Simulation summary

Formula & Space group & Case & Theory & Remark & Result & expt. \\
\hline
Cu3Ga2Mg(10-10) slab & No. 194 & 10.8 Å thick film & HISS & - & work function Φ 4.67 eV & - \\
Hf6NZr2 & No. 225 & neutral zirconium vacancy, 36-atom supercell, elemental reference states & DFT (PBEsol) & doubtful & formation energy 2.71 eV & - \\
LaPt(110) slab & No. 225 & 4.2 Å thick film & r2SCAN+SOC & - & work function Φ 3.21 eV & - \\
Au3GaSr2 & No. 25 & - & BEEF-vdW & - & density of states within about 0.4 eV of the Fermi energy 0.521 states/eV per atom & - \\
AsCa4Cs4PSb2 & No. 107 & - & DFT (PBEsol) & - & Voigt–Reuss–Hill shear modulus 10.38 GPa; polycrystalline Young's modulus (Hill) 26.48 GPa; max. Γ phonon freq. (computed cell) 234.2 1/cm; alloy formation enthalpy from the P4mm parent compounds Cs2Ca2AsSb and Cs2Ca2PSb -0.150 meV/atom; Voigt-Reuss-Hill Poisson ratio ν_VRH 0.275; longitudinal sound velocity vl (polycrystalline) 2.982 km/s & - \\
melilite CoGe2O7Sr2 & - & - & SOGGA & - & largest local magnetic moment (spin contribution) 2.510 μ_B & ordered moment = 2.81 μB (for Co, 2.5 K, neutron powder diffraction) \\
Au & R-3m & (0001) surface, 7.1 Å film & optPBE-vdW & doubtful & work function Φ 5.44 eV & Au (Fm-3m): work function = 4.9 eV (value at 0 K) \\
CaCuSn & No. 157 & neutral calcium vacancy, 27-atom supercell, elemental reference states & PET-OMAD-S (machine-learned potential) & - & formation energy 2.37 eV & - \\